In2GeS (I-42d, tetragonal); r2SCAN+rVV10 and r2SCAN; mean electronic permittivity: 11.93
Ti4Sr3BaO12 (I4mm, tetragonal); r2SCAN; mean electronic permittivity: 5.50; mean polar phonon: 83 meV; mean phonon: 40 meV
Ga2CuAsS2 (I-4m2, tetragonal); r2SCAN; mean electronic permittivity: 9.41
AgPtAsS2 (Cmc21); r2SCAN; mean electronic permittivity: 15.90
CuGe2P3 (Cc); r2SCAN; mean electronic permittivity: 15.90
AlIn3Sb4 (I-42m, tetragonal); r2SCAN+rVV10 and r2SCAN; mean electronic permittivity: 13.28
Tb2SnS5 (Pbam); r2SCAN; mean electronic permittivity: 8.90; mean static permittivity: 20.7; mean polar phonon: 33 meV; mean phonon: 24 meV
BiSb3Te6 (R-3m); r2SCAN+rVV10 and r2SCAN; mean electronic permittivity: 33.24
anti-K2NiF4-type Ba4As2O; r2SCAN+rVV10 and r2SCAN; mean electronic permittivity: 7.67
In3Ta3O6(BO3)2 (P-62m); r2SCAN; mean electronic permittivity: 5.37
Ga4GeSb2Te (I-42m, tetragonal); r2SCAN+rVV10 and r2SCAN; mean electronic permittivity: 14.49
CdHgTe2 (Cm, monoclinic); r2SCAN+rVV10 and r2SCAN; mean electronic permittivity: 10.11
Sb3AsS6 (P21/m, monoclinic); r2SCAN+rVV10 and r2SCAN; mean electronic permittivity: 11.67
Yb4Mg3H14 (P-62m); r2SCAN; mean electronic permittivity: 8.76
LaGaO3 (lanthanum gallate) (I4/mcm, tetragonal); r2SCAN; mean electronic permittivity: 4.67
SrZrO3 (strontium zirconate) (Cmcm, orthorhombic); r2SCAN; mean electronic permittivity: 4.24
ZrGeTe4 (Cmc21, orthorhombic); r2SCAN+rVV10 and r2SCAN; mean electronic permittivity: 13.50
BaYZn3GaO7 (P63mc); r2SCAN; mean electronic permittivity: 3.77
stannite-type CZTS; r2SCAN; mean electronic permittivity: 9.40 [experimental value: Cu2ZnSnS4 (I-4): electronic permittivity 7 (room-temperature ellipsometry)]
InGeTe3 (P-31m, trigonal); r2SCAN; mean electronic permittivity: 11.80; mean static permittivity: 18.1; mean polar phonon: 16 meV; mean phonon: 14 meV
Nb2SrBa3O9 (P-3m1, trigonal); r2SCAN; mean electronic permittivity: 4.23
PdSeS (P212121); r2SCAN+rVV10 and r2SCAN; mean electronic permittivity: 13.31
HgZnTe2 (Pmn21); r2SCAN+rVV10 and r2SCAN; mean electronic permittivity: 9.89
AlHg2AgTe4 (I-42m, tetragonal); r2SCAN+rVV10 and r2SCAN; mean electronic permittivity: 10.50
Ga2AuCuTe4 (I-4, tetragonal); r2SCAN+rVV10 and r2SCAN; mean electronic permittivity: 13.42
wurtzite cadmium sulfide; r2SCAN+rVV10 and r2SCAN; mean electronic permittivity: 5.39 [experimental value: electronic permittivity 5.3]
CdCu2GeSe3S (Cm, monoclinic); r2SCAN; mean electronic permittivity: 10.83
MoW3Se8 (P-6m2, hexagonal); r2SCAN; mean electronic permittivity: 12.00; mean static permittivity: 12.2; mean polar phonon: 34 meV; mean phonon: 24 meV
In2Zn3S6 (P3m1, trigonal); r2SCAN+rVV10 and r2SCAN; mean electronic permittivity: 7.30
Bi2O2Se (bismuth oxyselenide) (I4/mmm, tetragonal); r2SCAN; mean electronic permittivity: 11.00; mean polar phonon: 33 meV; mean phonon: 25 meV [experimental value: electronic permittivity 13.3 (single crystal, in the basal plane, infrared reflectivity fit)]
In2CuAgS4 (I-4, tetragonal); r2SCAN; mean electronic permittivity: 8.18
M-Nb2O5 (I4/mmm); r2SCAN; mean electronic permittivity: 4.80